DFT results

compound  symmetry  case  theory  remark  result  expt.
Bi$_2$Sn$_2$Te$_5$  P$\bar{3}$m1, No. 164  -  vdW-DF-cx  -  net magnetic moment 0.0 μB per atom  -
Gd$_2$O$_2$Te  I4/mmm, No. 139  -  r²SCAN  -  net magnetic moment 0.0 μB per atom  -
marcasite-type NiAs$_2$  -  -  r²SCAN  -  formation energy -0.3 eV per atom  -
Bi2Mo3O12  P21/c  interstitial Co  r2SCAN, against HSE06's band edges  -  defect's donor level, below the conduction-band bottom 0.59 eV; defect's deepest level, from the nearer band edge 1.04 eV  -
BaBiSb (11$\bar{1}$) surface  P2$_1$/m, No. 11  -  r2SCAN+rVV10  -  surface energy 0.5 J/m²  -
PrMnSi2  Cmcm  -  r²SCAN  4f moments left out  largest atomic moment 3.31 μB; magnetisation 0.00 T; size of the spin polarisation at Fermi level 0.00 %; lead of parallel spins over the best other order -42 meV per magnetic atom  ordered moment = 2.35 μB (for Mn, 2 K, neutron powder diffraction), saturation moment per atom = 1 μB (powder, in a saturating field, 4.2 K, magnetisation extrapolated to infinite field)
Ba13Nb14O42  P-1  -  r²SCAN  -  net magnetic moment 0.0 μB per atom  -
alpha-WB (105) surface  I4$_1$/amd, No. 141  -  PBEsol  -  surface energy 3.1 J/m²  -